Computed values

- ordered CuGa0.5Al0.5Te2 in I-42m, #121: r²SCAN+D3(BJ)-ATM calculated smallest direct gap 0.641 eV [measured: CuGa0.5Al0.5Te2 (alloy, I-42d): band gap = 1.45 eV (nanostructure)]
- ferroelectric orthorhombic HfO2, -1% uniaxial strain along [010]: DD-RSH-CAM calculated smallest direct gap 7.261 eV [measured: unstrained HfO2 (monoclinic, P21/c): smallest direct gap = 5.61 eV (powder, 300 K, diffuse reflectance)]
- Br2ClK3 in P-3m1, #164, at 1 GPa: DFT (r2SCAN) calculated smallest direct gap 5.306 eV
- ordered Hg0.4Cd0.6S0.2Se0.8 in Imm2, #44: hybrid DFT (HSE06) calculated smallest direct gap 0.803 eV
- Sc3In3AlN7 in R3m: hybrid DFT (HSE06) calculated smallest direct gap 2.859 eV, hole mass (harmonic mean over directions) 0.525 m_e
- InGaBP3 in P3m1, +1% biaxial strain in the (0001) plane: hybrid DFT (HSE06) calculated smallest direct gap 0.844 eV, energy relative to the unstrained cell 2.055 meV/atom, mean in-plane stress, positive in tension 1.758 GPa
- Ba2O6SnTi in Fm-3m, #225: DFT (LDA) calculated smallest direct gap 3.200 eV
- N2Si in Pa-3, #205, +1.5% uniaxial strain along [110]: hybrid DFT (HSE06) calculated smallest direct gap 7.133 eV